Calculated properties

r2SCAN+rVV10 run on cubic ZnRuMnV (space group F4̄3m) (remark: doubtful) finished: density of states within about 0.2 eV of the Fermi level = 0.630 states/eV per atom, mean Fermi velocity = 2.917 10⁵ m/s, spin polarisation near the Fermi level = -54.80 %, largest spin moment on one atom = 3.274 μB
HSE06 run on orthorhombic WRuO₅(110) slab (space group Pmma), slab thickness = 4.0 Å (remark: doubtful: it includes the strain energy of another functional's geometry) finished: surface energy = 1.33 J/m2
HSE06 run on AgBiSTe (space group P4/nmm), (100) surface, 9.4 Å film finished: ionization potential = 5.61 eV
PBEsol run on rhombohedral AgTi₃Te₆(101̄0) slab (space group R3̄), slab thickness = 7.6 Å finished: density of states within about 0.2 eV of the Fermi level = 0.707 states/eV per atom
OFR2 run on Co2PtNi2, (001) film, about 8 Å thick ({110} on the underlying tetragonal axes), with Pd for the outermost Co finished: work function = 4.36 eV
PBEsol run on tetragonal WLiFrO₄ (space group I4̄), neutral missing francium atom, 28 atoms/cell finished: net spin moment of the cell = 1.001 μB, largest spin moment on one atom = 0.069 μB
r2SCAN run on triclinic InScKCsO₄ (space group P1̄) finished: volume = 15.6 Å³/atom
HSEsol run on monoclinic ZnPdLi₂O₄ (space group P2/m) finished: calculated band gap = 1.94 eV
r2SCAN run on orthorhombic BiInO₄ (space group Cmmm) finished: lattice constant a = 6.795 Å, lattice constant b = 7.052 Å, lattice constant c = 3.347 Å, density = 8.031 g/cm³, mean distance to the nearest neighbour = 2.102 Å, shortest distance between two atoms = 2.059 Å
r2SCAN run on monoclinic PtCu₃Ni₄Co₂ (space group C2) finished: density = 10.73 g/cm³, mean distance to the nearest neighbour = 2.469 Å, lattice constant a = 4.390 Å, lattice constant b = 12.62 Å, lattice constant c = 4.391 Å, β of the conventional cell = 110.1 °
SOGGA run on hexagonal Sc₂Se(101̄1) slab (space group P6₃/mmc), slab thickness = 8.9 Å finished: calculated band gap = 0.00 eV
MACE-MPA-0 (machine-learned potential) run on trigonal PtZrSe₂Te₂ (space group P3m1), bismuth substituting for selenium (next to 3 Zr), substitution level 1/8 (remark: doubtful: it includes the strain energy of another functional's geometry) finished: substitution energy = 2.28 eV
GAM run on cubic SnCu₄Sc (space group F4̄3m), lithium substituting for copper, substitution level 1/16 (remark: doubtful: it includes the strain energy of another functional's geometry) finished: substitution energy = 0.40 eV
PBEsol run on tetragonal RhScLaSi₂(100) slab (space group I4̄m2), slab thickness = 6.2 Å finished: density of states within about 0.2 eV of the Fermi level = 0.657 states/eV per atom
r2SCAN run on tetragonal BiCuPd₅ (space group P4/mmm) finished: volume = 16.9 Å³/atom
HSE06 run on tetragonal AuRu₂Sc₃(101) slab (space group P4/mmm), slab thickness = 12.3 Å finished: work function = 3.27 eV
LDA run on monoclinic Mo₂Sc₂C₃(001) slab (space group C2/m), slab thickness = 10.3 Å finished: density of states within about 0.2 eV of the Fermi level = 0.632 states/eV per atom
LDA run on HfGeO4 (space group C2/c), Ag substituting for Hf, 1 in 4 finished: calculated widest gap near the Fermi level = 3.287 eV, calculated gap between filled and empty levels = 0.000 eV
PBEsol run on tetragonal TiZrHf₂O₈ (space group P4̄2m), vanadium substituting for titanium, substitution level 1/4 finished: substitution energy = 2.59 eV
HSE06 run on wurtzite GaP (space group P63mc), Re substituting for Ga, 5.56% Re finished: calculated widest gap near the Fermi level = 0.995 eV, calculated gap between filled and empty levels = 0.995 eV [observed: GaP (wurtzite, P63mc): band gap = 2.13 eV (nanostructure, 4 K)]
PET-OMat-S (machine-learned potential) run on triclinic Tl₂GeSe₃ (space group P1̄), vanadium substituting for germanium, substitution level 1/6 finished: substitution energy = -0.94 eV
PBEsol run on YScCr2O8 (space group I-4m2) finished: density of states within about 0.4 eV of the Fermi level = 0.412 states/eV per atom, spin polarisation near the Fermi level = 90.62 %, shear modulus (Hill average) = 49.37 GPa, Young's modulus (Hill average) = 132.9 GPa, elastic constant C11 = 225.8 GPa, elastic constant C12 = 77.18 GPa
r2SCAN run on Pt₂Hf₃Sc, (110) thin film, roughly 8 angstroms thick, using the ordered phase's crystallographic axes finished: work function = 3.34 eV
HSE06 run on SrCu2Se2 (space group P-3m1), (11-20) surface, 10.3 Å film finished: electron affinity = 2.52 eV
PBEsol run on tetragonal IrMnBaAs₂ (space group I4̄m2) (remark: not the ground state) finished: formation energy = -0.63 eV/atom
TM run on trigonal NbGe₂ (space group P3₂12), bismuth substituting for germanium, substitution level 1/18 (remark: doubtful: it includes the strain energy of another functional's geometry) finished: substitution energy = 1.94 eV
MACE-MPA-0 (machine-learned potential) run on Sn2GeTe4 (space group P-1), Bi substituting for Sn, 1 in 10 finished: substitution energy = -0.03 eV
PBEsol+SOC run on cubic MnW₂Ti(110) slab (space group F4̄3m), slab thickness = 6.5 Å finished: magnetic moment = 0.29 μB/atom
PBEsol+D3 run on rhombohedral BiSrO₃ (space group R3̄) finished: bulk modulus = 100 GPa
TM run on PtN₂, (001) thin film, thickness ~12 Å, Sb replacing the outermost N atoms finished: electron affinity = 3.84 eV
r2SCAN run on orthorhombic Pd₄La₂GeAs₃ (space group C222) finished: density of states within about 0.4 eV of the Fermi level = 0.409 states/eV per atom
r2SCAN+rVV10 run on trigonal RhSrO₆I (space group P312) finished: formation energy = -1.40 eV/atom